Calculations on TiTaCu2 (P-6m2, #187) with GGA-PBE (remark: doubtful) yield a mean Fermi velocity of 2.525 10⁵ m/s.

Calculations on NiAs-type SnCu (P63/mmc) with DFT-LDA (remark: doubtful) yield a mean Fermi velocity of 9.346 10⁵ m/s.

Calculations on TiZrN2 (P-6m2) with WC (remark: doubtful) yield a mean Fermi velocity of 4.270 10⁵ m/s.

With rVV10, we obtain for PdAg (P4/mmm, #123) (in the PdZn lattice) a mean Fermi velocity of 5.063 10⁵ m/s, a Drude plasma energy (mean over directions) of 6.345 eV, a Drude plasma energy (in the basal plane) of 6.493 eV, a Drude plasma energy (along c) of 6.039 eV, a resistivity times mean free path, ρλ (mean over directions) of 10.49 10⁻¹⁶ Ω m² and a resistivity times mean free path, ρλ (in the basal plane) of 9.541 10⁻¹⁶ Ω m².

With GGA-PBEsol, we obtain for Ti2AlCu (P4mm, #99) (in the Ti2RuCu lattice) a mean Fermi velocity of 2.523 10⁵ m/s, a Drude plasma energy (mean over directions) of 4.253 eV, a Drude plasma energy (in the basal plane) of 4.689 eV, a Drude plasma energy (along c) of 3.206 eV, a resistivity times mean free path, ρλ (mean over directions) of 9.358 10⁻¹⁶ Ω m² and a resistivity times mean free path, ρλ (in the basal plane) of 8.214 10⁻¹⁶ Ω m².

With revPBE, we obtain for fcc Ag ((001) plane strained biaxially by -0.75%) a mean Fermi velocity of 14.12 10⁵ m/s, a Drude plasma energy (mean over directions) of 9.041 eV, a Drude plasma energy (in the basal plane) of 9.036 eV, a Drude plasma energy (along c) of 9.053 eV, a resistivity times mean free path, ρλ (mean over directions) of 8.729 10⁻¹⁶ Ω m² and a resistivity times mean free path, ρλ (in the basal plane) of 8.758 10⁻¹⁶ Ω m². In experiments on unstrained Ag (Fm-3m), the plasma energy is 9.17 eV (Drude fit to measured dielectric function), the plasma energy is 9 eV (approximate, Drude plasma energy) and the plasma energy is 9.1 eV (Drude, interband term separate).

With GGA-PBEsol, we obtain for CdSe (Fm-3m, #225) a mean Fermi velocity of 4.429 10⁵ m/s and an energy relative to the zinc blende structure of 92.66 meV/atom.

Calculations on L12 Ni3Si (uniaxial [110] strain of -2.4%) with DFT-LDA yield a mean Fermi velocity of 1.741 10⁵ m/s.

Calculations on cubic ReO3 (Pm-3m, #221) (under 20 GPa) with GGA-PBEsol yield a mean Fermi velocity of 9.350 10⁵ m/s, a Drude plasma energy (mean over directions) of 6.144 eV and a resistivity times mean free path, ρλ (mean over directions) of 12.47 10⁻¹⁶ Ω m². As measured, ReO3 (Pm-3m) has a plasma energy of 5.5 eV (by Drude analysis of optical data, on a bulk sample).

With DFT-LDA, we obtain for NiCuAl2 (P-6m2, #187) (remark: doubtful) a mean Fermi velocity of 5.860 10⁵ m/s.

Calculations on B19 MoIr (Pmma) with GGA-PBE yield a mean Fermi velocity of 5.530 10⁵ m/s.

With r²SCAN+SOC, we obtain for TiIn2 (I4/mmm, #139) a mean Fermi velocity of 3.957 10⁵ m/s.

With GGA-PBEsol, we obtain for hcp Pb (P63/mmc) (remark: doubtful) a mean Fermi velocity of 10.46 10⁵ m/s and an energy relative to the fcc structure of 16.77 meV/atom.

Calculations on RhGa3 (Pm-3m, #221) with GGA-PBEsol (remark: doubtful) yield a mean Fermi velocity of 4.635 10⁵ m/s.

Calculations on YAg2Sn (Fm-3m, #225) (in the YPd2Sn lattice) with GGA-PBEsol (remark: doubtful) yield a mean Fermi velocity of 8.395 10⁵ m/s.

Calculations on Cu3Au-type NaPb3 with GGA-PBEsol (remark: doubtful) yield a mean Fermi velocity of 5.997 10⁵ m/s.

Calculations on Ag2CuSn (I-4m2) with GGA-PBE (remark: doubtful) yield a mean Fermi velocity of 9.006 10⁵ m/s.

With revPBE, we obtain for HgGa2 (Fm-3m, #225) (remark: doubtful) a mean Fermi velocity of 11.65 10⁵ m/s.

Calculations on NiAgCu2 (P4/mmm, #123) with r²SCAN (remark: doubtful) yield a mean Fermi velocity of 4.677 10⁵ m/s.

Calculations on TiS (P-6m2) with GGA-PBEsol yield a mean Fermi velocity of 2.513 10⁵ m/s.

Calculations on PdTe (P6_3/mmc, #194) (in the ScTe lattice) with RPBE (remark: doubtful) yield a mean Fermi velocity of 4.151 10⁵ m/s.

Calculations on L12 Ag3Au (Pm-3m) (on the lattice of Ag3In) with BLYP yield a mean Fermi velocity of 10.01 10⁵ m/s.

Calculations on L11 PtCu (R-3m, #166) (+4.5% [0001] uniaxial strain, lateral dimensions fixed) with GGA-PBEsol yield a mean Fermi velocity of 7.713 10⁵ m/s, a Drude plasma energy (mean over directions) of 7.051 eV, a Drude plasma energy (in the basal plane) of 7.752 eV, a Drude plasma energy (along c) of 5.383 eV, a resistivity times mean free path, ρλ (mean over directions) of 8.066 10⁻¹⁶ Ω m² and a resistivity times mean free path, ρλ (in the basal plane) of 6.879 10⁻¹⁶ Ω m².

With r²SCAN+rVV10, we obtain for ordered In0.5Ga0.5Sb (P4/mmm, #123) (remark: doubtful) a mean Fermi velocity of 8.790 10⁵ m/s.

Calculations on Li3Cu (Pm-3m, #221) with GGA-PBEsol (remark: doubtful) yield a mean Fermi velocity of 6.406 10⁵ m/s.

With DFT-LDA, we obtain for CsCl-type CoAl (uniaxial [001] strain of -1%) (remark: doubtful) a mean Fermi velocity of 2.969 10⁵ m/s.

With r²SCAN, we obtain for hcp Rb (remark: doubtful) a mean Fermi velocity of 7.548 10⁵ m/s.

Calculations on alpha-Mg with GGA-PBEsol (remark: doubtful) yield a mean Fermi velocity of 9.198 10⁵ m/s.

Calculations on SrSi (Cmcm) (on the lattice of CaSi) with DFT-LDA (remark: doubtful) yield a mean Fermi velocity of 3.315 10⁵ m/s.

With r²SCAN, we obtain for Pd2CuAu (P3m1, #156) (in the Pd2CuIn lattice) a mean Fermi velocity of 3.894 10⁵ m/s, a Drude plasma energy (mean over directions) of 4.877 eV, a Drude plasma energy (in the basal plane) of 5.008 eV, a Drude plasma energy (along c) of 4.605 eV, a resistivity times mean free path, ρλ (mean over directions) of 11.19 10⁻¹⁶ Ω m² and a resistivity times mean free path, ρλ (in the basal plane) of 9.752 10⁻¹⁶ Ω m².

With r²SCAN+rVV10, we obtain for α-Ta2C (P-3m1) (remark: doubtful) a mean Fermi velocity of 4.569 10⁵ m/s.

Calculations on AgCuSn2 (Pmm2) (on the lattice of AgCuAl2) with GGA-PBEsol (remark: doubtful) yield a mean Fermi velocity of 10.43 10⁵ m/s.